Simulation summary

Within PBEsol, a sheet of CrBr2Cl is found to have a maximum site-projected spin moment of 2.668 μB.
Within HSE06, NiNbO4 in P2/c is found to have a maximum site-projected spin moment of 0.910 μB.
Ag substituting for Si in SiO2 in P6322 (1 in 12) was studied in PBEsol (remark: doubtful: the cell's symmetry or starting geometry may have kept it from a lower structure), where its maximum site-projected spin moment equals 0.822 μB.
Within LDA+U, O3-potassium chromium disulfide is found to have a maximum site-projected spin moment of 3.190 μB. As measured, KCrS2 (R-3m) has an ordered moment of 3.04 μB (powder, for Cr, neutron diffraction).